Computed values

## AuCs6SbTe in Imm2, No. 44
HSE06 hybrid DFT results
theoretical VBM–CBM gap: 0.93 eV

## Cs2PtAs2 in Cmcm
HSE06 hybrid DFT results
theoretical VBM–CBM gap: 1.40 eV

## PdPt2U in P4/mmm, No. 123
r2SCAN+rVV10 results
theoretical VBM–CBM gap: 0.00 eV

## AlF6Li2Na in Pna2_1, No. 33
DD-r2SCANH results
theoretical VBM–CBM gap: 14.31 eV

## CuKS in P4/nmm, No. 129
HSE06 hybrid DFT results
theoretical VBM–CBM gap: 1.71 eV

## Ag2Cl3Rb in Immm, No. 71
HSE06 hybrid DFT results
theoretical VBM–CBM gap: 2.94 eV

## B4CdHgO8 in P-4, No. 81
HSE06 hybrid DFT results
theoretical VBM–CBM gap: 4.09 eV

## Ba2CaWO6 in Fm-3m
PBE0 results
theoretical VBM–CBM gap: 5.07 eV
experiment: Ba2CaWO6 (I4/m): band gap 3.6 eV (powder, diffuse reflectance)

## AlK3P2 in Ibam, No. 72
HSE06 hybrid DFT results
theoretical VBM–CBM gap: 1.60 eV

## C14 Fe2Zr in P6_3/mmc, No. 194
r2SCAN meta-GGA results
theoretical VBM–CBM gap: 0.00 eV

## bismuth orthoborate in R3m, No. 160
HSE06 hybrid DFT results
theoretical VBM–CBM gap: 4.40 eV

## La2RuVO6 in P21/c
r2SCAN meta-GGA results
theoretical VBM–CBM gap: 0.18 eV

## BaMnO6SrW in F-43m, No. 216
r2SCAN+U results
theoretical VBM–CBM gap: 2.18 eV

## As3BBa3 in P6_3/m, No. 176
r2SCAN+rVV10 results
theoretical VBM–CBM gap: 1.11 eV

## AsAu3HgO4 in P1, No. 1
HSE06+D3 results
theoretical VBM–CBM gap: 1.19 eV

## SrPb2F6 in P-62m
HSE06 hybrid DFT results
theoretical VBM–CBM gap: 4.35 eV